Calculated properties

DFT-PBEsol run on T′-CuLa2O4 [No. 139] finished: V/N = 14.0 Å3/atom; vs experiment: CuLa2O4 (Cmce): volume = 13.58 Å³/atom (diffraction)
DFT (LDA) run on ZnCdGeSe4 [No. 82], (001)-plane biaxial strain: -4.5% finished: V/N = 23.1 Å3/atom
PET-OMat-S (machine-learned potential) run on GeSnC [No. 13] finished: V/N = 19.9 Å3/atom
DFT-r2SCAN run on Sn2ZnNi9 [No. 123] finished: V/N = 12.1 Å3/atom
N12 run on AlAgY [No. 187] finished: V/N = 21.1 Å3/atom
DFT-r2SCAN run on Zn5MgSe2Te4 [No. 156], (0001)-plane biaxial strain: +1.2% finished: V/N = 27.9 Å3/atom
DFT-PBEsol run on ZnV8 [No. 139] finished: V/N = 13.0 Å3/atom
DFT-PBEsol run on V5Ge3 [P63/mcm], +1.5% biaxial strain in the (0001) plane finished: V/N = 13.9 Å3/atom; vs experiment: unstrained V5Ge3 (P63/mcm): volume = 14.23 Å³/atom (diffraction)
r2SCAN+rVV10 run on PbGe2Si5 [No. 25], at 2 gigapascals finished: V/N = 22.3 Å3/atom
DFT (LDA) run on rock-salt GeS [No. 225], at 2 gigapascals finished: V/N = 18.0 Å3/atom; vs experiment: GeS (Pnma) at ambient pressure: volume = 20.54 Å³/atom (diffraction)
PET-OMat-S (machine-learned potential) run on Co7Al2Ru3 [No. 156] finished: V/N = 12.1 Å3/atom
PET-OMat-S (machine-learned potential) run on Cu3FeHf4 [No. 47], (001)-plane biaxial strain: +0.8% finished: V/N = 16.7 Å3/atom
MACE-MPA-0+D3(BJ) (machine-learned potential) run on C2F3N [No. 14], at 1.5 gigapascals (remark: doubtful: it relaxed to a cell whose proportions differ from the given one's by over 8%) finished: V/N = 12.8 Å3/atom
PET-MAD-S 1.6 (machine-learned potential) run on SnHgAg2S2Te2 [No. 5] finished: V/N = 28.8 Å3/atom
DFT-r2SCAN run on BeHg3CdSe5 [No. 44] finished: V/N = 26.6 Å3/atom
HSE06+D3 run on C2HgN2O2 [No. 12] finished: V/N = 15.5 Å3/atom
DFT-HSE06 run on Al3Cu3Ni3NbTi2 [No. 44] finished: V/N = 13.1 Å3/atom
MS2 run on CsYbS2 [P63/mmc] finished: V/N = 27.6 Å3/atom
r2SCAN+SOC run on Al5Zn [Pmma] finished: V/N = 15.8 Å3/atom
MACE-MPA-0 (machine-learned potential) run on AgRuW2 [No. 25], at 4 gigapascals finished: V/N = 15.3 Å3/atom
Stillinger-Weber (force field) run on Zn3Hg3S2Se4 [No. 156] finished: V/N = 24.4 Å3/atom
DFT-HSE06 run on Rb2I3BrF2 [No. 63], Amm2-type order, 50% pairs of dissimilar atoms finished: V/N = 35.5 Å3/atom
HISS+SOC run on Hf6Sb2As [No. 189] finished: V/N = 20.6 Å3/atom
DFT-PBEsol run on CoNi4 [I4/m] finished: V/N = 10.4 Å3/atom
SevenNet-l3i5 (machine-learned potential) run on Sn3Ni4Sb [No. 12] finished: V/N = 17.4 Å3/atom
DFT-HSE06 run on Sn2Mn3 [No. 62], (001)-plane biaxial strain: -0.75% (remark: doubtful) finished: V/N = 20.6 Å3/atom
DFT-r2SCAN run on ordered Hg0.4Cd0.6Te [No. 160] finished: V/N = 35.4 Å3/atom
rMS-RPBEl run on Pb3HgTe4 [P4/mmm], at 6 GPa finished: V/N = 29.4 Å3/atom
DFT-r2SCAN run on CoIrRe6 [No. 123] finished: V/N = 14.1 Å3/atom
HSEsol run on BeCaAsH [No. 156] finished: V/N = 14.2 Å3/atom
DFT-PBEsol run on D019 GaFe3, (0001)-plane biaxial strain: -2% finished: V/N = 11.2 Å3/atom; vs experiment: unstrained GaFe3 (Pm-3m): volume = 12.67 Å³/atom (diffraction)
PET-OMat-S (machine-learned potential) run on VAg5Zn4 [P4/mmm] finished: V/N = 16.2 Å3/atom